Computed values

NbTiCN [P4/mmm, tetragonal]
functional: PBEsol
formation energy: -1.24 eV per atom

cubic PbZrO3 [Pm-3m], started as Pmmm
functional: SevenNet-l3i5 (machine-learned potential)
formation energy: -2.38 eV per atom

TiTaCr₂C₂ (titanium tantalum chromium carbide) [P4mm, tetragonal]
functional: PBEsol
formation energy: -0.55 eV per atom

HfNbTi2O8 [Cmm2]
functional: PBEsol
formation energy: -3.13 eV per atom

Ti₂VSnSe₈ (titanium vanadium tin selenide) [P3̄m1, trigonal]
functional: PBE+D3(BJ)
formation energy: -0.77 eV per atom

TaNbP2 [P3m1]
functional: PBE
formation energy: -0.16 eV per atom

Sr₃Ga₃Si₂TaO₁₄ [P321, trigonal]
functional: SevenNet-l3i5+D3(BJ) (machine-learned potential)
formation energy: -2.74 eV per atom

intermetallic AgCuNiSn [Pmm2, orthorhombic]
functional: PET-OMat-S (machine-learned potential)
remark: doubtful: it relaxed to a cell whose proportions differ from the given one's by over 8%
formation energy: -0.01 eV per atom

rock-salt zinc telluride [Fm3̄m, cubic]
functional: PBEsol
formation energy: -0.16 eV per atom
observed: ZnTe (F-43m): formation enthalpy -119.2 kJ/mol (experimental value from handbooks)

BeZn2Se3 [Immm]
functional: MACE-MPA-0 (machine-learned potential)
formation energy: -0.35 eV per atom

SnCdSTe [Pmn21]
functional: LDA
remark: doubtful: it includes the strain energy of another functional's geometry
formation energy: -0.26 eV per atom

Ga₆In₂Se₅S₃ [P3m1, trigonal]
functional: PBE+D3(BJ)
formation energy: -0.57 eV per atom

SrCaTi₂O₆ (strontium calcium titanium oxide) [P4/mmm, tetragonal]
functional: MACE-MPA-0 (machine-learned potential)
formation energy: -3.26 eV per atom

β-AuTi₃ [Pm3̄n, cubic]
functional: LAK
formation energy: -0.29 eV per atom

AuCu3In2 [P-6m2]
functional: MACE-MPA-0 (machine-learned potential)
formation energy: 0.08 eV per atom

antimony arsenide [Pm3̄m, cubic]
functional: PBEsol
formation energy: 0.27 eV per atom